Calculated properties

Calculations on LiLa2AuO2Se2 (P-4m2) (+0.8% biaxial strain in the (001) plane) with r2SCAN+D3(BJ)-ATM yield a volume per atom of 19 Å³/atom.
With DFT-HSE06, we obtain for Co<sub>2</sub>Al<sub>2</sub>Ge (P-3m1) a volume per atom of 13 Å³/atom.
With PBEsol+D3, we obtain for Ga<sub>2</sub>AlBN<sub>4</sub> (P-42m) (+1.5% (001) biaxial strain) a volume per atom of 10 Å³/atom.
Calculations on MnAlSn (I4mm) with HISS yield a volume per atom of 15 Å³/atom.
Calculations on Ti2VGe2Si4 (C222) with MACE-MPA-0 (machine-learned potential) yield a volume per atom of 14 Å³/atom.
With r2SCAN+rVV10, we obtain for C1 Mo1 N2 Nb3 (Immm) a volume per atom of 12 Å³/atom.
Calculations on KSnClI<sub>2</sub> (P2<sub>1</sub>/m) with vdW-DF2 yield a volume per atom of 40 Å³/atom.
With DFT-HSE06, we obtain for Mo<sub>2</sub>GaC (C2/m) a volume per atom of 13 Å³/atom.
Calculations on ordered Cd<sub>0.5</sub>Zn<sub>0.5</sub>Se<sub>0.25</sub>S<sub>0.75</sub> (C2) with BEEF-vdW yield a volume per atom of 24 Å³/atom.
Calculations on BaRuIn<sub>3</sub> (Pm-3m) with SOGGA yield a volume per atom of 27 Å³/atom.
With vdW-DF3-opt1, we obtain for KMgPCl6 (P312) a volume per atom of 26 Å³/atom.
Calculations on PbS<sub>2</sub> (Pa-3) with DFT-r2SCAN yield a volume per atom of 28 Å³/atom.
With PET-OMAD-S (machine-learned potential), we obtain for Pb<sub>3</sub>Sn<sub>2</sub>SeTe<sub>4</sub> (I4mm) ([100] axis strained uniaxially by -1.2%) a volume per atom of 31 Å³/atom.
With DFT-r2SCAN, we obtain for InGa<sub>2</sub>AuAs<sub>4</sub> (Pmm2) a volume per atom of 24 Å³/atom.
With MS-B86bl, we obtain for ordered Hf<sub>0.5</sub>Zr<sub>0.5</sub>O<sub>2</sub> (I-4m2) a volume per atom of 14 Å³/atom.
With DFT-PBEsol, we obtain for VZn5 (Cmmm) a volume per atom of 14 Å³/atom.
Calculations on ordered Hf<sub>0.75</sub>Ti<sub>0.25</sub>NBr (Pm) with MACE-MPA-0+D3(BJ) (machine-learned potential) yield a volume per atom of 18 Å³/atom.
With GFN1-xTB (tight binding), we obtain for SnGe4 (Imma) (-1.2% biaxial strain in the (100) plane) a volume per atom of 25 Å³/atom.
Calculations on Ga<sub>2</sub>AlN<sub>2</sub>As (P3m1) with DFT-r2SCAN yield a volume per atom of 14 Å³/atom.
Calculations on B<sub>4</sub>NP<sub>2</sub>As (Pm) with r2SCANh yield a volume per atom of 11 Å³/atom.
With PET-OMat-S (machine-learned potential), we obtain for CoCuAl<sub>2</sub> (Cmme) a volume per atom of 13 Å³/atom.
With DFT-r2SCAN, we obtain for GaAl3PSb3 (Cm) a volume per atom of 27 Å³/atom.
With DFT-PBEsol, we obtain for V<sub>2</sub>Au (C2/m) ([001] axis strained uniaxially by -2.4%) a volume per atom of 14 Å³/atom.
With r2SCAN+rVV10, we obtain for TaNi5 (F-43m) a volume per atom of 11 Å³/atom.
Calculations on ThO2 (Fm-3m) (at 12 GPa) with DFT-r2SCAN yield a volume per atom of 14 Å³/atom. In the lab, ThO2 (Fm-3m) at ambient pressure shows a volume of 14.57 Å³/atom (diffraction).
Calculations on K<sub>2</sub>MgGeSe<sub>4</sub> (I-42m) with r2SCAN+rVV10 yield a volume per atom of 26 Å³/atom.
Calculations on AgAlSe<sub>2</sub> (P-4m2) with DFT-PBEsol yield a volume per atom of 24 Å³/atom. In experiments on AgAlSe2 (I-42d), the volume is 23.83 Å³/atom (diffraction).
With DFT-PBEsol, we obtain for ZnNbF6 (P312) (at 15 GPa) a volume per atom of 11 Å³/atom.
With DFT-PBEsol, we obtain for Al3BN2P2 (P-4m2) a volume per atom of 13 Å³/atom.
Calculations on SnSi6C (P-42m) (-1.2% biaxial strain in the (001) plane) with MACE-MPA-0 (machine-learned potential) yield a volume per atom of 19 Å³/atom.
Calculations on V<sub>2</sub>GaC (R3m) with rev-vdW-DF2 yield a volume per atom of 12 Å³/atom.
With DFT-PBEsol, we obtain for CuSc2ZrO (P4/mmm) a volume per atom of 16 Å³/atom.